Simulation summary

Crystal	Symmetry	observed	Functional	Remark	Result
NiAs-type MoN	P63/mmc	MoN (P63mc): volume = 10.01 Å³/atom (diffraction)	optB86b-vdW	-	cell volume per atom 9.9 A^3/atom
Zn$_2$Ta$_2$O$_7$	C2/m	-	PW91	doubtful	hole effective mass (harmonic mean over directions) 4.243 m₀